Computed values

PET-OMat-S (machine-learned potential) run on HfZrTiN3 (space group No. 44) (remark: without LO-TO splitting) finished: highest Γ-point phonon frequency = 554 cm⁻¹
PBEsol+D3(BJ) run on Ga5P2As3 (space group No. 44) finished: calculated lowest direct bandgap = 0.955 eV; vs experiment: GaAs0.6P0.4 (alloy, F-43m): band gap 1.91 eV (300 K)
GGA-PBE run on Sc2Cd2InGaC4 (space group I-42m) finished: hole effective mass (harmonic mean over directions) = 0.980 m₀, Γ-point frequency of the computational cell's topmost phonon branch = 507.0 cm⁻¹
r²SCAN run on Mo3WPt6Au6 (space group No. 107) finished: D(E) averaged from about 0.4 eV below to about 0.4 eV above E_F = 0.861 states/eV per atom, spin polarization near E_F = 23.64 %, maximum local spin moment = 2.882 μB
GGA-PBEsol run on InGa2Al2N5 (space group No. 8) finished: hole effective mass (harmonic mean over directions) = 0.925 m₀, Ga3Al2N5–In3Al2N5 mixing energy (Cm endmembers as reference) = 13.10 meV/atom
WC run on SnSi3 (space group No. 156) finished: E_form = 0.14 eV atom⁻¹
LDA run on TaWS2Se2 (space group No. 156), chlorine atom occupying a sulfur lattice site (Cl_S) (next to 3 Ta), 1/8 substitution finished: D(E) averaged from about 0.4 eV below to about 0.4 eV above E_F = 0.257 states/eV per atom
GGA-PBE run on Ba4F4ICl3 (space group No. 107) (remark: doubtful: it includes the strain energy of another functional's geometry) finished: E_form = -3.18 eV atom⁻¹